Calculated properties

r2SCAN gives RbAgNi2F6 [R32] a volume of 13 Å³/atom.
HSE06 predicts that Y2MgSiO6 [P21/c] has a theoretical energy band gap of 7.4 eV.
r2SCAN+U predicts that CsCoPdF5 [Imma] has a density ρ of 4.99 g/cm³ and a ΔE vs. competing phases of -2 meV/atom.
PBE gives Ho9Tl7 [I-42m] a volume of 28 Å³/atom.
r2SCAN predicts that ThRu2P2 [I4/mmm] has a formation energy of -1.1 eV atom⁻¹.
r2SCAN gives CaPtZn [F-43m] a volume of 22 Å³/atom.
HSE06 under pressure (with r2SCAN's cells and pressures) predicts that CsNa2Pb2Cl7 [I4/mmm] has a HSE06 volume deformation potential of the minimum direct band gap of 3.01 eV.
r2SCAN gives ZrPtGe [F-43m] a volume of 20 Å³/atom. As measured, ZrPtGe (Pnma) has a volume of 16.91 Å³/atom (295 K, diffraction).
r2SCAN+U+rVV10 gives InCrO3 [R3c] a formation energy of -2.1 eV atom⁻¹.
PBE predicts that NaCaP [P4/nmm] has a formation energy of -0.7 eV atom⁻¹.
r2SCAN+rVV10 predicts that Sr3InAs3 [Pnma] has a density ρ of 4.89 g/cm³, a ΔE vs. competing phases of -27 meV/atom and a cohesive energy E_c of 3.74 eV atom⁻¹.
r2SCAN gives YMnAl [Imma] a formation energy of -0.4 eV atom⁻¹.